First-principles data

Crystal & Space group & Case & Method & Remark & Result & measured \\
\hline
monoclinic Hf2 Mo1 S5 Se3 W1 & No. 6 & - & optB88-vdW & - & E_f -1.10 eV per atom & - \\
alpha-cristobalite SiO2 & No. 92 & (001) surface plane, 8.6 Å film & HSE06@PBE & - & electron affinity 3.62 eV & SiO2 (amorphous): electron affinity 0.9 eV (300 K, approximate) \\
HfTiO4 & Pmmm & - & SevenNet-0+D3(BJ) (machine-learned potential) & - & E_f -3.32 eV per atom & HfTiO4 (orthorhombic alpha-PbO2 type, disordered, Pbcn): formation enthalpy -2034 kJ/mol (powder, 298 K, oxide-melt solution calorimetry with tabulated oxide enthalpies) \\
fct FePt & - & (110) surface plane, 7.6 Å film & PBEsol & - & average DOS within approximately ±0.2 eV of the Fermi level 1.093 states/eV per atom; maximum spin magnetic moment on a single atom 3.080 μB & - \\
monoclinic Nb1 P2 Ta1 & No. 8 & (010) surface plane, 8.4 Å film & r2SCAN+rVV10 & - & computed band-gap energy 0.00 eV & - \\
Pt1 Se2 Te2 Ti1 & - & isolated sheet & PBEsol & doubtful & electron affinity 4.63 eV & - \\
trigonal Se & No. 152 & - & PBE+D4 & - & computed largest eigenvalue gap in the neighborhood of the Fermi level 0.419 eV; computed ε(lowest unoccupied) − ε(highest occupied) 0.419 eV & band gap 1.8 eV (298 K) \\
monoclinic Mn1 P4 Rh1 & No. 10 & neutral H in an interstitial position, 24-atom cell, from the pure elements & LDA & - & E_f 0.29 eV & - \\